Computed values

Crystal	Symmetry	System	Theory	Remark	Result	observed
Rh₅NiAl₆	Immm	-	GGA-PBEsol	doubtful: the average over energy may be far from the value at the Fermi level itself, and can even change the other way	density of states within about 0.4 eV of the Fermi energy 0.403 states/eV per atom	-
Hf₅Ru₄Zn	P4/mmm	-	GGA-PBEsol	-	density of states within about 0.4 eV of the Fermi energy 0.328 states/eV per atom	-
Ir3Ge	I4/mcm	-	r2SCAN+D3(BJ)-ATM	-	density of states within about 0.4 eV of the Fermi energy 0.566 states/eV per atom	-
Sn₂HgS₃	I4/mmm	neutral mercury vacancy, 30-atom host supercell	r2SCAN+SOC	-	density of states within about 0.4 eV of the Fermi energy 0.232 states/eV per atom	-
Ti2Pt2Cu2InAl	P-4m2	-	BEEF-vdW	-	density of states within about 0.4 eV of the Fermi energy 0.484 states/eV per atom	-
full-Heusler Co₂FeAl	-	-	HISS	-	density of states within about 0.4 eV of the Fermi energy 0.371 states/eV per atom; electron spin polarization in an energy window around EF -38.37 %; maximum atom-resolved spin moment 3.223 Bohr magnetons	CoFe0.5Al0.5 (Pm-3m): ordered moment 2.68 μB (film, 10 nm, for Fe, 300 K, XMCD sum rules)
NbW3Ni4Ge4	Pm	-	r2SCAN+rVV10	-	density of states within about 0.4 eV of the Fermi energy 0.431 states/eV per atom	-
Ti₃W₃Al₂C₄	P3m1	neutral carbon vacancy (site 4 of 4), 48-atom host supercell	r2SCAN+SOC	-	density of states within about 0.4 eV of the Fermi energy 0.480 states/eV per atom	-
Mg₃Zr	P4/mmm	-	HSE06 hybrid DFT	-	density of states within about 0.4 eV of the Fermi energy 0.476 states/eV per atom	-
Zr₇As₄	P1̄	neutral interstitial arsenic, 44-atom host supercell	DFT-LDA	-	density of states within about 0.4 eV of the Fermi energy 0.643 states/eV per atom	-
VNi₆Ge₆	P6/mmm	-	r2SCAN+rVV10	-	density of states within about 0.4 eV of the Fermi energy 0.477 states/eV per atom; electron spin polarization in an energy window around EF -10.83 %; maximum atom-resolved spin moment 2.079 Bohr magnetons	-
Mo	-	-	r2SCAN meta-GGA	-	density of states within about 0.4 eV of the Fermi energy 0.607 states/eV per atom	-
Ag₅ZnIn	P4/mmm	neutral interstitial indium, 28-atom host supercell	DFT-LDA	-	density of states within about 0.4 eV of the Fermi energy 0.292 states/eV per atom	-
Ga₇AlN₅As₃	Cm	-	HISS	-	density of states within about 0.4 eV of the Fermi energy 0.045 states/eV per atom	-
PVS₄	P1̄	neutral vanadium vacancy, 36-atom host supercell	N12	-	density of states within about 0.4 eV of the Fermi energy 0.387 states/eV per atom	-
Pd₈InAl₂	P1̄	neutral aluminum vacancy, 33-atom host supercell	GGA-PBEsol	doubtful: the average over energy may be far from the value at the Fermi level itself, and can even change the other way	density of states within about 0.4 eV of the Fermi energy 0.492 states/eV per atom	-
La₂Ni₄GaSi₃	P4̄m2	neutral nickel vacancy (site 3 of 3), 30-atom host supercell	HSE06 hybrid DFT	-	density of states within about 0.4 eV of the Fermi energy 0.505 states/eV per atom	-
CrFe2GaC	P4/mmm	neutral Fe-on-Cr antisite, 30-atom cell	GGA-PBEsol	-	density of states within about 0.4 eV of the Fermi energy 0.889 states/eV per atom; electron spin polarization in an energy window around EF -18.17 %; total spin magnetic moment of the cell 17.2 Bohr magnetons; maximum atom-resolved spin moment 1.268 Bohr magnetons	-
La₄YCu₅	P4/mmm	-	GGA-PBEsol	-	density of states within about 0.4 eV of the Fermi energy 0.994 states/eV per atom	-
Ca₂MgNi₂	C2/m	zinc atom occupying a magnesium lattice site, 1 of 7 replaced	HSEsol	-	density of states within about 0.4 eV of the Fermi energy 0.342 states/eV per atom	-
Cu₂Ru₃O₈	C2/m	-	DFT-LDA	-	density of states within about 0.4 eV of the Fermi energy 0.671 states/eV per atom; electron spin polarization in an energy window around EF -10.82 %; maximum atom-resolved spin moment 0.723 Bohr magnetons	-
cubic ZrN	-	neutral nitrogen vacancy, 32-atom host supercell	r2SCAN meta-GGA	-	density of states within about 0.4 eV of the Fermi energy 0.348 states/eV per atom	-
TaIrSi	Pnma	lead atom occupying an iridium lattice site, 1 of 8 replaced	optB86b-vdW	-	density of states within about 0.4 eV of the Fermi energy 0.445 states/eV per atom	-
TaVGe	Pnma	zirconium atom occupying a vanadium lattice site, 25% Zr doping	vdW-DF2	-	density of states within about 0.4 eV of the Fermi energy 0.434 states/eV per atom	-
MgY₃Sc₃Se₈	R3̄m	neutral scandium antisite on the selenium site (5-fold site), 30-atom host supercell	DFT-LDA	-	density of states within about 0.4 eV of the Fermi energy 0.490 states/eV per atom	-
FeNi₆Ge	P4/mmm	neutral germanium antisite on the nickel site (next to 4 Ge and 8 Ni), 32-atom host supercell	GGA-PBEsol	-	density of states within about 0.4 eV of the Fermi energy 0.770 states/eV per atom; electron spin polarization in an energy window around EF -35.10 %; total spin magnetic moment of the cell 19.93 Bohr magnetons; maximum atom-resolved spin moment 2.948 Bohr magnetons	-
Ag₇Cu	P1̄	-	HSE06 hybrid DFT	doubtful: the k-mesh, or the interpolation on it, may be too coarse	density of states within about 0.4 eV of the Fermi energy 0.208 states/eV per atom	-
VSnS₂Se₂	P3̄m1	bismuth atom occupying a tin lattice site, 1 of 4 replaced	rVV10	-	density of states within about 0.4 eV of the Fermi energy 0.531 states/eV per atom; electron spin polarization in an energy window around EF 59.42 %; total spin magnetic moment of the cell 3.91 Bohr magnetons; maximum atom-resolved spin moment 1.206 Bohr magnetons	-
La₂PdZn	P2₁/m	-	HISS	-	density of states within about 0.4 eV of the Fermi energy 0.727 states/eV per atom	-
La₂CuPd₅Al	Cm	-	GGA-PBEsol	-	density of states within about 0.4 eV of the Fermi energy 0.439 states/eV per atom	-
HfTaAg	P4/nmm	molybdenum atom occupying a tantalum lattice site, 1 of 8 replaced	HSE12s	-	density of states within about 0.4 eV of the Fermi energy 0.681 states/eV per atom	-
YOs₂Si₂	I4/mmm	neutral interstitial osmium, 25-atom host supercell	BEEF-vdW	-	density of states within about 0.4 eV of the Fermi energy 0.527 states/eV per atom	-